Formula, Space group, Case, experimental value, Theory, Calculated lowest direct band-gap energy E_dir [eV]
gallium arsenide GaAs, -, -, "band gap 1.42 eV (zincblende, 300 K, spectroscopic ellipsometry)", HSEsol, 1.318
ZrGeSi2O8, C2/m, +1.6% biaxial strain in the (001) plane, -, GW (G0W0@PBE), 4.854
TiSi₅C₆, "P3m1, no. 156", -, -, GW (G0W0@PBE), 2.142
ordered AlSe₀.₅S₀.₅, "P6̄m2, no. 187", "(0001) biaxial strain, ε = +2.25%", -, PBE, 1.868
chalcopyrite LiInSe₂, -, -, "LiInSe2 (Pna21): band gap 2.83 eV (300 K, UV-vis-NIR transmission)", PBE, 1.585
cadmium telluride CdTe, -, uniaxial strain ∥ [111]: +1%, "unstrained CdTe (sphalerite, F-43m): band gap 1.5 eV (at Γ)", B3LYP, 1.858
lithium lanthanum titanium oxide LiLaTi₂O₆, "P4/mmm, no. 123", -, -, PBE, 2.276
ordered LiTa₀.₅Nb₀.₅O₃, "R3, no. 146", -, -, GW (G0W0@PBE), 5.183
t-HfO₂, -, P = 9 GPa, "HfO2 (monoclinic, P21/c) at ambient pressure: smallest direct gap 5.61 eV (powder, 300 K, diffuse reflectance)", HSE06@PBE, 6.630
clinopyroxene MgGeO₃, -, -, "MgGeO3 (Pbca): optical gap 5.68 eV (polycrystal, 295 K, diffuse reflectance)", LDA+U, 2.660
ordered Ge₀.₃₁₂₅Si₀.₆₈₇₅, "Pm, no. 6", -, -, r2SCAN0, 1.738
indium gallium aluminum nitride In₃Ga₂AlN₆, "P3m1, no. 156", -, -, PBEsol, 0.157